| compound | symmetry | case | experimental value | functional | remark | result |
|---|---|---|---|---|---|---|
| BiY2S2 | I4/mmm, No. 139 | - | - | r2SCAN | - | average volume per atom 28.3 Å³ per atom |
| W2TaHfC4 | C2/m, No. 12 | +1.6% (001) biaxial strain | - | PET-OMat-S (machine-learned potential) | - | strain energy per atom 10.87 meV atom⁻¹; mean biaxial stress (tension positive) 9.602 GPa |
| CuAu-ordered InGaSb2 | P-4m2 | - | - | SevenNet-l3i5 (machine-learned potential) | - | elastic stiffness c44 17.41 GPa; Poisson's ratio (Hill) 0.301; calculated Vickers hardness (empirical relation) 2.241 GPa; vL (polycrystal) 3.120 km/s; polycrystalline shear wave velocity 1.663 km/s; elastic-constant Debye temperature TD 172.3 K |
| CuMg7O8 | P4/mmm, No. 123 | - | - | r2SCAN | - | net spin moment 0.06 μ_B/atom |
| H4CuO2Cl2 | Pmna, No. 53 | pressurized to 5 GPa | H4CuO2Cl2 (Pmna) at ambient pressure: volume = 12.30 Å³/atom (100 K, diffraction) | rev-vdW-DF2 | - | average volume per atom 10.4 Å³ per atom |
| In4HgP4S | R3m, No. 160 | - | - | r2SCAN | - | conduction-band effective mass 0.07 m_e |
| Gd6GeTe3Se2 | C2/m | - | - | HSE06 | not the ground state | net spin moment 3.62 μ_B/atom |
| InAu2Fe | Pmmm, No. 47 | - | - | PET-OMat-S (machine-learned potential) | - | average volume per atom 17.6 Å³ per atom |
| CsKIn2F6 | R3 | +0.8% biaxial strain in the (10-10) plane | - | r2SCAN | - | strain energy per atom 0.113 meV atom⁻¹; mean biaxial stress (tension positive) 0.300 GPa |
| Ni8Pt | I4/mmm, No. 139 | - | - | EAM (force field) | - | average volume per atom 11.1 Å³ per atom |
| ordered Mg0.5Cd0.5Te | Amm2, No. 38 | - | - | LAK | - | median optical transition energy 5.045 eV |
| ZrSiS4 | I41/amd, No. 141 | pressurized to 1 GPa | - | r2SCAN | - | calculated minimum direct energy gap 2.053 eV |